Crystal, Space group, Theory, Remark, Volume [Å³/atom], measured
HfRhGe, P-62m, DFT (r2SCAN), -, 16.3, -
Al6As3PSb2, "C2, no. 5", DFT (PBEsol), -, 24.5, -
WMoC, P21/c, DFT (PBEsol), -, 12.2, -
HgZn2Se3, "Imm2, no. 44", RPBE, -, 27.5, -
hafnium silicon selenide (HfSiSe), "P4/nmm, no. 129", PET-OMAD-S+D3(BJ) (machine-learned potential), -, 17.0, volume 18.27 Å³/atom (diffraction)
FeAsS, P21/c, DFT (LDA), -, 13.6, volume 14.62 Å³/atom (diffraction)
elemental iron (Fe), "Fm-3m, no. 225", DFT (r2SCAN), doubtful, 9.9, volume 11.58 Å³/atom (diffraction)
Hf2ZrCN2, Imm2, DFT (PBE), -, 12.1, -
Al2NAs, "P3m1, no. 156", DFT (LDA), -, 15.5, -
cubic barium titanium oxide, -, DFT (PBEsol), -, 12.6, "volume 13.14 Å³/atom (298 K, diffraction)"
NiAs-type chromium monoantimonide, "P6_3/mmc, no. 194", PET-OMat-S (machine-learned potential), -, 20.5, volume 19.88 Å³/atom (diffraction)
Si2GeSn, P3m1, DFT (PBEsol), -, 23.9, -
MoCoNiCu, I-4m2, DFT (PBE), -, 12.1, -
HfSnWGeO8, "Imm2, no. 44", vdW-DF-cx, -, 12.3, -
silicon dioxide (SiO2), "P6_322, no. 182", MACE-MPA-0 (machine-learned potential), -, 16.3, SiO2 (P3121): volume 12.58 Å³/atom (diffraction)
β-gallium(II) selenide, -, PET-MAD-S 1.6+D3(BJ) (machine-learned potential), -, 24.4, volume 24.24 Å³/atom (diffraction)